Calculated properties

Within DFT-PBEsol, GdRh2Si2 [I4/mmm] is found to have a volume of 16.1 Å^3/atom.
rock-salt gadolinium arsenide was studied in DFT-PBE, where its volume equals 25.7 Å^3/atom. Measurements on it find a volume of 25.08 Å³/atom (diffraction).
chalcopyrite silver indium selenide was studied in MS2, where its volume equals 27.8 Å^3/atom. Experimentally, AgInSe2 (I-42d) has a volume of 27.27 Å³/atom (diffraction).
Within BEEF-vdW, lutetium oxide [Ia-3, No. 206] is found to have a volume of 14.5 Å^3/atom. As measured, it has a volume of 14.04 Å³/atom (diffraction).